| Formula | Space group | System | Theory | Remark | Result | measured |
|---|---|---|---|---|---|---|
| HfSiC2 | P63mc | -3% uniaxial strain along [11-20] | DFT-LDA | - | computed energy gap 0.75 eV | - |
| cubic CaRh₂O₄ | Fd3̄m | +3% shear strain between [001] and [110] | DFT (PBE) | - | computed minimum vertical band gap 1.325 eV | - |
| rhombohedral ZrSi₃C₂Ge₂ | R3m | at 10 GPa | GFN1-xTB (tight binding) | - | V/N 15.7 Å3/atom | - |
| NbSi2CGe2 | P3m1 | - | PW91 | doubtful: it includes the strain energy of another functional's geometry | ΔEf 0.26 eV per atom | - |
| CuGaCr4S8 | F-43m | - | DFT (PBE) | - | magnetization M 0.85 μB/atom | - |
| monoclinic ordered In₀.₅Ga₀.₅N | Cm | +1.8% shear strain between [100] and [010] | GFN1-xTB (tight binding) | - | energy difference ΔE with respect to the unstrained lattice 0.506 meV/atom; shear stress τ 0.601 GPa | - |
| δ-MoN | P63mc | -3% uniaxial strain along [1-100], other dimensions held | DFT (r2SCAN) | doubtful: the cells may differ in a second way, such as a distortion that only some of them made, so their differences needn't come from the stated change | ⟨dNN⟩ 2.140 Å; d_min(Mo–first shell) 2.123 Å; longest Mo–neighbour distance in the first coordination sphere 2.206 Å | - |
| hexagonal ReB₂ | - | at 6 GPa | DFT (PBEsol) | - | V/N 8.8 Å3/atom | ReB2 (P63/mmc) at ambient pressure: volume = 9.08 Å³/atom (diffraction) |
| MgCd3S4 | Amm2 | - | DFT (PBE) | - | ΔEf -0.85 eV per atom | - |
| monoclinic NiPO₃ | C2/m | - | rev-vdW-DF2 | - | highest spin magnetic moment among all atomic sites 1.517 Bohr magnetons | - |
| tetragonal Ba₂SnTiO₆ | P4mm | +1.5% shear strain between [001] and [100] | GLLB-SC | - | computed minimum vertical band gap 5.104 eV | - |
| monoclinic Cu₃Mn₂VO₆ | Cm | - | PBE+U | - | ΔEf -1.64 eV per atom | - |
| orthorhombic ordered InSb₀.₂₅As₀.₇₅ | Cmmm | - | SevenNet-l3i5 (machine-learned potential) | - | ΔEf -0.03 eV per atom | - |
| rhombohedral InAlS₃ | R32 | - | DFT-LDA | - | hole conductivity effective mass (directional harmonic mean) 0.639 mₑ | - |
| trigonal In₃ScAl₂N₆ | P31m | -2.4% uniaxial strain along [11-20], other dimensions held | DFT (PBE) | - | hole conductivity effective mass (directional harmonic mean) 0.498 mₑ; energy difference ΔE with respect to the unstrained lattice 6.002 meV/atom; uniaxial normal stress (compression negative) -5.820 GPa | - |
| tetragonal Ru₄Pt₂NiAl₇ | P4mm | -1.2% uniaxial strain along [110] | DFT (r2SCAN) | - | a-axis length 3.006 Å; lattice parameter c 20.54 Å; calculated density 9.328 g cm⁻³; ⟨dNN⟩ 2.534 Å; d_min(Ru–first shell) 2.505 Å; longest Ru–neighbour distance in the first coordination sphere 3.006 Å | - |
| monoclinic Bi₃SbSe₃Te₃ | Cm | +3% biaxial strain in the (001) plane | DFT (r2SCAN) | - | longest Se–neighbour distance in the first coordination sphere 3.197 Å; strain perpendicular to the (001) plane -1.933 % | - |
| tetragonal ordered Hf₀.₂₅Zr₀.₇₅O₂ | P4̄m2 | +1% uniaxial strain along [110] | DFT (PBEsol) | - | V/N 11.1 Å3/atom | - |
| monoclinic Sc₂AlN₃ | C2/m | - | PET-OMAD-S (machine-learned potential) | - | Hill shear modulus 153.6 GPa; VRH Young's modulus 372.1 GPa; Poisson's ratio (Voigt–Reuss–Hill average) 0.211; polycrystalline P-wave velocity 9.876 km s⁻¹; aggregate shear-wave velocity VS 5.977 km s⁻¹; Debye characteristic temperature from elastic data 906.1 K | - |
| monoclinic ordered Ge₁.₅Si₁.₅N₄ | Cc | - | GLLB-SC | - | average electron effective mass 0.37 mₑ | - |
| trigonal ordered Si₀.₅Ge₀.₂₅Sn₀.₂₅ | P3m1 | +0.8% biaxial strain in the (11-20) plane | DFT (r2SCAN) | - | a-axis length 4.053 Å; lattice parameter c 13.66 Å; calculated density 4.260 g cm⁻³; ⟨dNN⟩ 2.475 Å; d_min(Sn–first shell) 2.587 Å; longest Sn–neighbour distance in the first coordination sphere 2.713 Å | - |
| cubic TiSi₂ | Fm3̄m | - | PW91 | doubtful: it includes the strain energy of another functional's geometry | total energy with respect to the Fddd structure 684.0 meV/atom | - |
| monoclinic CsBaSb₄ | Pm | -0.5% biaxial strain in the (100) plane | DFT (PBE) | - | longest Ba–neighbour distance in the first coordination sphere 4.295 Å; strain perpendicular to the (100) plane 0.391 % | - |
| orthorhombic ZnIn₂Se₄ | Aem2 | -1.2% biaxial strain in the (001) plane | PET-MAD-S 1.6 (machine-learned potential) | - | energy difference ΔE with respect to the unstrained lattice 1.337 meV/atom; mean in-plane stress σ∥ (positive = tensile) -0.658 GPa | - |